First-principles data

MnB2O4 in P21/c | r2SCAN+U and HSE06 | ε∞: 3.22 | ε_ion: 8.11 | refractive index: 1.79 | optical anisotropy Δn: 0.024 | normal-incidence reflectance below the band gap: 0.081 | high-frequency polarizability α∞: 5.92 Å³ per formula unit
orthorhombic Cd₃BeO₄ in #31, n-type conduction | r2SCAN with spin–orbit coupling (remark: The undoped crystal's own electrons and holes change the coefficient by 10 μV/K or more up to 10¹⁸ per cm³ at 900 K, and the second set's often at heavier doping and lower temperature too. Those values hang on the gap, and on giving electrons and holes the same relaxation time. r2SCAN usually makes a gap too narrow. HSE06 gives these bands a gap of 1.84 eV) | largest ratio of power factor to scattering time at 300 K: 1.7 ×10¹⁰ W/(m K² s) | largest ratio of power factor to scattering time at 600 K: 4.8 ×10¹⁰ W/(m K² s) | largest ratio of power factor to scattering time at 900 K: 8.7 ×10¹⁰ W/(m K² s)
Han purple (BaCuSi₂O₆) in #142 | DFT-r2SCAN | rms atomic displacement of barium per Cartesian direction at 0 K: 0.040 Å | rms atomic displacement of copper per Cartesian direction at 0 K: 0.041 Å | rms atomic displacement of silicon per Cartesian direction at 0 K: 0.043 Å | rms atomic displacement of oxygen per Cartesian direction at 0 K: 0.061 Å
tetragonal BaSrZrS₄ in #107 | DFT-HSE06 | ε∞: 6.07 | refractive index: 2.46 | optical anisotropy Δn: 0.101 | normal-incidence reflectance below the band gap: 0.179 | high-frequency polarizability α∞: 28.2 Å³ per formula unit
Pd2Ga3 in P-3m1 | DFT-r2SCAN | electron-phonon coupling strength: 0.44 | partial λ of the lowest three phonon branches relative to λ_tot: 45 % | Tc: 0.43 K | anisotropic Tc: 0.39 K | superconducting transition temperature from the McMillan formula: 0.49 K | critical temperature Tc estimated with the Allen–Dynes equation: 0.50 K
orthorhombic Sr₂ZnAs₂ in #36 | r2SCAN and r2SCAN+rVV10 | refractive index for light polarized along the a axis: 3.035 | refractive index for light polarized along the b axis: 2.967 | n (E ∥ c): 3.025
K3BiO4 in P-1 | DFT-r2SCAN | atomic volume: 18.9 Å³/atom [observed: volume = 18.71 Å³/atom (diffraction)]
orthorhombic Ge₃O₄ in #55, at 600 K | DFT-r2SCAN | frequency at 50% cumulative lattice thermal conductivity for 100 nm grains: 89 cm-1 | frequency at 90% cumulative lattice thermal conductivity for 100 nm grains: 260 cm-1
Ba6Os2ON6 in R-3 | DFT-r2SCAN | dω_max/dP: 5.7 cm-1/GPa | mode gamma of the highest-energy phonon: 0.38 | lowest mode Grüneisen parameter γi, excluding modes below 50 cm-1: -0.64 | incompressibility: 59 GPa
Sr4Zn3F14 in P-62m, electrons | r2SCAN with spin–orbit coupling | Seebeck coefficient at 900 K and a carrier concentration of 1e+18 cm⁻³: -566 μV/K | Seebeck coefficient at 900 K and a carrier concentration of 1e+19 cm⁻³: -369 μV/K | Seebeck coefficient at 900 K and a carrier concentration of 1e+20 cm⁻³: -182 μV/K
CuSn2As3 in Cc, at 300 K | r2SCAN+rVV10 (remark: metallic, and in good metals electrons carry most of the heat; the lattice part leaves out scattering by electrons, so may be too high) | lattice thermal conductivity: 12 W/m-K | lattice thermal conductivity without isotope scattering: 12 W/m-K | lattice thermal conductivity of a polycrystal with 100 nm grains: 4.9 W/m-K | phonon thermal diffusivity: 7.6 mm²/s | isochoric heat capacity per unit volume: 1.56 MJ/(m³ K) | heat-capacity-weighted mean anharmonic linewidth relative to frequency (%): 1.2
Chevrel-phase LaMo₆S₈ | DFT-r2SCAN | rms displacement of La along c at 298 K: 0.068 Å | rms displacement of La perpendicular to c at 298 K: 0.129 Å | rms displacement of Mo along c at 298 K: 0.062 Å | rms displacement of Mo perpendicular to c at 298 K: 0.066 Å | rms displacement of S along c at 298 K: 0.078 Å | rms displacement of S perpendicular to c at 298 K: 0.082 Å
orthorhombic Cu₂CdSiTe₂Se₂ in #42, at 600 K | r2SCAN+rVV10 | force from third-order IFCs as % of that from second-order IFCs at classical thermal displacements: 30 | percent of heat-carrying phonon scattering due to four-phonon processes: 26 | coherences' conductivity κC as a percentage of total lattice thermal conductivity: 10
triclinic Sc₂V₃O₈ in #2 | r2SCAN+U | mean onsite force constant of the scandium atoms: 239 N/m | mean onsite force constant of the vanadium atoms: 333 N/m | mean onsite force constant of the oxygen atoms: 206 N/m
SiTe in Cmc21, electrons | HSE06 with spin–orbit coupling | Seebeck coefficient at 600 K and a carrier concentration of 1e+18 cm⁻³: -506 μV/K | Seebeck coefficient at 600 K and a carrier concentration of 1e+19 cm⁻³: -310 μV/K | Seebeck coefficient at 600 K and a carrier concentration of 1e+20 cm⁻³: -130 μV/K | Seebeck coefficient at 600 K and a carrier concentration of 1e+21 cm⁻³: -57 μV/K
tetragonal SrWO₄ in #125 | DFT-r2SCAN | atomic volume: 14.6 Å³/atom
orthorhombic Na₃AlF₆ in #71, n-type conduction | r2SCAN with spin–orbit coupling | Seebeck coefficient at 900 K and a carrier concentration of 1e+18 cm⁻³: -568 μV/K | Seebeck coefficient at 900 K and a carrier concentration of 1e+19 cm⁻³: -371 μV/K | Seebeck coefficient at 900 K and a carrier concentration of 1e+20 cm⁻³: -184 μV/K
BaSrMgS3 in Pnma, at 600 K | r2SCAN+rVV10 | lattice thermal conductivity: 1.2 W/m-K | lattice thermal conductivity without isotope scattering: 1.2 W/m-K | lattice thermal conductivity of a polycrystal with 100 nm grains: 1.0 W/m-K | phonon thermal diffusivity: 0.78 mm²/s | isochoric heat capacity per unit volume: 1.57 MJ/(m³ K) | heat-capacity-weighted mean anharmonic linewidth relative to frequency (%): 4.4
tetragonal Ba₃Fe₂O₅Te in #123 | DFT-r2SCAN | total magnetic moment per atom: 0.00 μB per atom
orthorhombic AlNbO₄ in #60, n-type conduction | r2SCAN with spin–orbit coupling | Seebeck coefficient at 600 K and a carrier concentration of 1e+18 cm⁻³: -707 μV/K | Seebeck coefficient at 600 K and a carrier concentration of 1e+19 cm⁻³: -509 μV/K | Seebeck coefficient at 600 K and a carrier concentration of 1e+20 cm⁻³: -313 μV/K | Seebeck coefficient at 600 K and a carrier concentration of 1e+21 cm⁻³: -132 μV/K
Ba2ScGaO5 in Imma, holes | r2SCAN with spin–orbit coupling | Seebeck coefficient at 600 K and a carrier concentration of 1e+18 cm⁻³: 699 μV/K | Seebeck coefficient at 600 K and a carrier concentration of 1e+19 cm⁻³: 501 μV/K | Seebeck coefficient at 600 K and a carrier concentration of 1e+20 cm⁻³: 306 μV/K | Seebeck coefficient at 600 K and a carrier concentration of 1e+21 cm⁻³: 135 μV/K
tetragonal SrAlGeF in #129 | HSE06 with spin–orbit coupling | intrinsic conductivity normalised by the relaxation time τ at 300 K: 15 ×10¹⁸ per Ω m s | intrinsic conductivity normalised by the relaxation time τ at 600 K: 21 ×10¹⁸ per Ω m s | intrinsic conductivity normalised by the relaxation time τ at 900 K: 26 ×10¹⁸ per Ω m s
orthorhombic BaMnS₂ in #63 | r2SCAN+rVV10 | vibrational contribution to the free energy at 50 K: 31 meV/atom | vibrational contribution to the free energy at 100 K: 26 meV/atom | vibrational contribution to the free energy at 200 K: 6 meV/atom | vibrational contribution to the free energy at 298 K: -25 meV/atom | vibrational contribution to the free energy at 600 K: -164 meV/atom | vibrational contribution to the free energy at 1000 K: -407 meV/atom
rhombohedral Cd₄ZnTe₅ in #160 | r2SCAN and r2SCAN+rVV10 | highest polar longitudinal optical phonon frequency: 189 cm-1